Computed values

1. monoclinic La2ZnMnO6: hybrid DFT (HSE06) calculated band gap 3.48 eV
2. YIrPdSi2 (yttrium iridium palladium silicide) in I-4m2: DFT (r2SCAN) calculated band gap 0.00 eV
3. SrMg14NiO16 in P4/mmm: hybrid DFT (HSE06) calculated band gap 4.65 eV
4. Ge4Se3S in Pmn21: GW (G0W0 from r2SCAN) calculated band gap 1.24 eV; vs measured: GeS0.25Se0.75 (alloy, Pnma): band gap 1.27 eV (nanostructure, diffuse reflectance)